DFT results

Compound	Space group	Case	Functional	Remark	Result	experimental value
Ga2Ge2Se2S3	P3m1	-	rev-vdW-DF2	-	density 4.851 g/cm³; mean distance to the nearest neighbour 2.577 Å; lattice constant a 3.735 Å; lattice constant c 15.27 Å	-
γ-LiBO2	-	[001] axis strained uniaxially by -1.5%	PBE+D3(BJ)	-	volume 7.2 Å³/atom	unstrained LiBO2 (P21/c): volume = 9.26 Å³/atom (diffraction)
CsCl-type SiRu	Pm-3m	-	GGA-PBE	-	energy of formation -0.63 eV/atom	SiRu (phase not stated): formation enthalpy = -84.5 kJ/mol, or -0.438 eV/atom (298 K)
ZrTa4C5	C2/m	+0.8% isotropic strain within the (001) plane	PET-MAD-S 1.6 (machine-learned potential)	-	energy relative to the unstrained cell 2.399 meV/atom; mean in-plane stress, positive in tension 4.045 GPa	-
Cs4CuNiF8	P4/mmm	-	PBE+U	-	net moment 0.21 μB/atom	-
LuAl2BO6	R32	-	GGA-PBE	doubtful	hole mass (harmonic mean over directions) 1.905 m_e	-
ZnSiN2	R-3m	-	WC	-	hole mass (harmonic mean over directions) 0.672 m_e	-
Sc2InAl3Mg3O12	Cm	-	r²SCAN	-	energy of formation -3.18 eV/atom	-
ordered Sr0.5Ca0.5PbO3	Imm2	-	LDA	-	volume 14.0 Å³/atom	-
layered perovskite K2La2Ti3O10	-	-	CHGNet 0.3.0 (machine-learned potential)	-	volume 13.5 Å³/atom	-
Lu3Mn3Ga2Si	P-6	-1% biaxial strain in the (0001) plane	PET-OMat-S (machine-learned potential)	-	energy relative to the unstrained cell 1.080 meV/atom; mean in-plane stress, positive in tension -0.933 GPa	-
ordered CoGe0.25Si0.75	Pmc2_1	-	GGA-PBE	-	calculated band gap 0.00 eV	-
AlZrCN	P4/mmm	-	LDA	-	density of states within about 0.2 eV of the Fermi level 0.248 states/eV per atom	-
TaWS2Se2	P3m1	-	r2SCAN+rVV10	-	density of states within about 0.2 eV of the Fermi level 0.404 states/eV per atom	-
PdCo3GeSi3	R3	-	vdW-DF-C09	-	density of states within about 0.2 eV of the Fermi level 0.439 states/eV per atom	-
A15 Zr3Au	Pm-3n	-2% isotropic strain within the (110) plane	optB88-vdW	-	density of states within about 0.2 eV of the Fermi level 1.102 states/eV per atom	-
RhCu	Cmmm	-	LDA	-	energy of formation 0.18 eV/atom	-
Mn3Fe3Ni4	P4/mmm	[110] axis strained uniaxially by +2.4%	GGA-PBEsol	doubtful	volume 10.6 Å³/atom	-
CuAu-ordered Ga0.5Al0.5N	-	-	PBEsol+D3(BJ)	-	calculated smallest direct gap 2.894 eV	-
FeCoPtNi	Pmmm	+1.5% isotropic strain within the (001) plane	WC	-	density of states within about 0.2 eV of the Fermi level 0.756 states/eV per atom; mean Fermi velocity 3.318 10⁵ m/s; spin polarisation near the Fermi level -55.23 %; largest spin moment on one atom 2.953 μB	-
Mg2TiO4	P-3m1	-	MACE-MPA-0 (machine-learned potential)	without LO-TO splitting	top optical phonon 738 cm-1	Mg2TiO4 (alloy, Fd-3m): highest zone-centre phonon = 728 cm⁻¹ (Raman spectroscopy)
SrAl2ZrO6	I-42m	-	HSE06@PBE	-	calculated smallest direct gap 4.695 eV	-
MoRu2Ir2Al4	P3m1	[0001] axis strained uniaxially by +3%	LDA	-	calculated band gap 0.00 eV	-
KGaF4	I4/mcm	-	GGA-PBE	doubtful	hole mass (harmonic mean over directions) 6.346 m_e	-
Ge3Hf3N8	Pm	-	PET-MAD-S 1.6 (machine-learned potential)	-	lowest optical phonon at the zone centre (negative if imaginary) 48.80 cm⁻¹	-
ordered Mg0.6Zn0.4O	I4/mmm	-	SevenNet-l3i5 (machine-learned potential)	-	volume 9.9 Å³/atom	-
GaYN2	P3m1	-	PBE0@PBE	-	calculated smallest direct gap 2.762 eV	-
GaS	-	two-dimensional structure, uniaxial strain εyy = -0.75%, y in-plane and ⊥ shortest lattice vector	PBE+SOC	-	ionization energy 6.28 eV	-
ScB5N6	P-62m	on the lattice of AlB5N6	r2SCAN+D3(BJ)	doubtful	hole mass (harmonic mean over directions) 1.903 m_e	-
CsCdCrF6	Imma	-	PBE+U	-	volume 18.1 Å³/atom	-
β-Sb2Te3	-	-	r2SCAN+D3(BJ)	doubtful: it includes the strain energy of another functional's geometry	energy of formation -0.07 eV/atom	Sb2Te3 (rhombohedral, R-3m): formation enthalpy = -56.5 kJ/mol (298 K)
CoAl2O4 spinel	-	+2.4% isotropic strain within the (001) plane	PET-OMat-S (machine-learned potential)	-	volume 10.0 Å³/atom	-